DFT results

| Compound | Symmetry | Case | Method | Remark | Result | experiment |
|---|---|---|---|---|---|---|
| Cd3SeTe2 | C2 | (001)-plane biaxial strain: +3% | PBEsol | - | length of lattice vector a 7.769 Å; unit-cell edge length b 4.631 Å; c-axis length 9.741 Å; ρ 6.362 g/cm^3; ⟨dNN⟩ 2.772 Å; shortest center-to-vertex distance in the Te coordination polyhedron 2.831 Å | - |
| Zn4GeSi3N8 | P-4 | - | r2SCAN | - | length of lattice vector a 4.472 Å; c-axis length 8.413 Å; ρ 5.236 g/cm^3; ⟨dNN⟩ 1.827 Å; shortest center-to-vertex distance in the N coordination polyhedron 1.748 Å; longest N–neighbour distance in the first coordination sphere 2.040 Å | - |
| tetragonal scheelite NaO4I | - | (001)-plane biaxial strain: -3% | PBE | - | length of lattice vector a 5.270 Å; c-axis length 12.59 Å; ρ 4.063 g/cm^3; ⟨dNN⟩ 1.912 Å; shortest center-to-vertex distance in the Na coordination polyhedron 2.471 Å; longest Na–neighbour distance in the first coordination sphere 2.695 Å | unstrained NaO4I (scheelite type, I41/a): density = 4.174 g/cm³ (single crystal, X-ray density, X-ray diffraction); unstrained NaO4I (tetragonal, I41/a): a = 5.331, c = 11.954 Å |
| Ga5P2As3 | I-4m2 | (001)-plane biaxial strain: -2.4% | LDA | - | length of lattice vector a 3.815 Å; c-axis length 28.17 Å; ρ 5.146 g/cm^3; ⟨dNN⟩ 2.359 Å; shortest center-to-vertex distance in the P coordination polyhedron 2.336 Å; longest P–neighbour distance in the first coordination sphere 2.336 Å | - |
| Nb3WO8 (niobium tungsten oxide) | C2/m | +0.75% axial strain in the [010] direction | PBEsol | - | length of lattice vector a 9.870 Å; unit-cell edge length b 5.683 Å; c-axis length 4.929 Å; ρ 7.095 g/cm^3; ⟨dNN⟩ 1.999 Å; shortest center-to-vertex distance in the O coordination polyhedron 1.966 Å | - |
| LaP5 | P21/m | +0.75% biaxial strain in the (001) plane | PBEsol | doubtful: this method may have relaxed the cell to another structure than the given one | length of lattice vector a 4.665 Å; unit-cell edge length b 9.680 Å; c-axis length 5.618 Å; ρ 4.067 g/cm^3; ⟨dNN⟩ 2.315 Å; shortest center-to-vertex distance in the La coordination polyhedron 2.880 Å | LaP5 (P21/m): a = 4.885, b = 9.673, c = 5.577 Å (diffraction, on the paper's own axes) |
| YRu2Si2 | I4/mmm | at 12 GPa | PBEsol | - | length of lattice vector a 4.057 Å; c-axis length 9.277 Å; ρ 7.553 g/cm^3; ⟨dNN⟩ 2.472 Å; shortest center-to-vertex distance in the Si coordination polyhedron 2.320 Å; longest Si–neighbour distance in the first coordination sphere 2.385 Å | YRu2Si2 (ThCr2Si2-type body-centered tetragonal, I4/mmm) at ambient pressure: a = 4.158, c = 9.546 Å (quoted experimental structure) |
| CsRbMn2F8 (cesium rubidium manganese fluoride) | P4/nmm | - | PBE+U | - | length of lattice vector a 7.986 Å; c-axis length 6.266 Å | - |
| iron tribromide | R-3 | (0001)-plane biaxial strain: +2.4% | rVV10 | - | length of lattice vector a 6.636 Å; c-axis length 17.63 Å; ρ 4.379 g/cm^3; ⟨dNN⟩ 2.480 Å; shortest center-to-vertex distance in the Fe coordination polyhedron 2.480 Å; longest Fe–neighbour distance in the first coordination sphere 2.701 Å | unstrained FeBr3 (hexagonal, R-3): density = 4.5 g/cm³; unstrained FeBr3 (α-TiCl3 type, R-3): a = 6.42, c = 18.4 Å (X-ray diffraction) |
| In6N2As3Sb | P3m1 | -3% axial strain in the [11-20] direction | LDA | - | length of lattice vector a 4.040 Å; c-axis length 20.50 Å; ρ 6.239 g/cm^3; ⟨dNN⟩ 2.383 Å; shortest center-to-vertex distance in the In coordination polyhedron 2.121 Å; longest In–neighbour distance in the first coordination sphere 2.625 Å | - |
| Hf3ZrO8 | I-42m | - | PBEsol | - | length of lattice vector a 5.052 Å; c-axis length 10.29 Å; ρ 9.541 g/cm^3; ⟨dNN⟩ 2.070 Å | - |
| MgAl2SnO6 (magnesium aluminum tin oxide) | P-3m1 | (0001)-plane biaxial strain: -3% | PBE+D3(BJ) | - | length of lattice vector a 3.007 Å; c-axis length 14.04 Å; ρ 4.426 g/cm^3; ⟨dNN⟩ 1.871 Å; shortest center-to-vertex distance in the Mg coordination polyhedron 2.067 Å; longest Mg–neighbour distance in the first coordination sphere 2.067 Å | - |
| BaCaTi2O6 (barium calcium titanium oxide) | Pmm2 | - | r2SCAN | - | length of lattice vector a 3.907 Å; unit-cell edge length b 7.803 Å; c-axis length 4.044 Å; ρ 4.972 g/cm^3; ⟨dNN⟩ 2.041 Å; shortest center-to-vertex distance in the O coordination polyhedron 1.829 Å | - |
| silicon(IV) oxide | C2/c | (001)-plane biaxial strain: -0.75% | PBE | - | length of lattice vector a 8.885 Å; unit-cell edge length b 4.962 Å; c-axis length 8.984 Å; ρ 2.177 g/cm^3; ⟨dNN⟩ 1.630 Å; shortest center-to-vertex distance in the O coordination polyhedron 1.625 Å | unstrained SiO2 (amorphous, fused quartz glass): density = 2.2 g/cm³ (293 K) |
| MgZnNI | R3m | under 12 GPa pressure | PBE | - | length of lattice vector a 3.400 Å; c-axis length 18.31 Å; ρ 6.266 g/cm^3; ⟨dNN⟩ 2.338 Å; shortest center-to-vertex distance in the Zn coordination polyhedron 2.141 Å; longest Zn–neighbour distance in the first coordination sphere 2.141 Å | - |
| Na2AgI3 (sodium silver iodide) | P-3m1 | (0001)-plane biaxial strain: -0.8% | PBEsol | - | length of lattice vector a 4.387 Å; c-axis length 10.94 Å; ρ 4.870 g/cm^3; ⟨dNN⟩ 3.090 Å; shortest center-to-vertex distance in the I coordination polyhedron 3.014 Å; longest I–neighbour distance in the first coordination sphere 3.186 Å | - |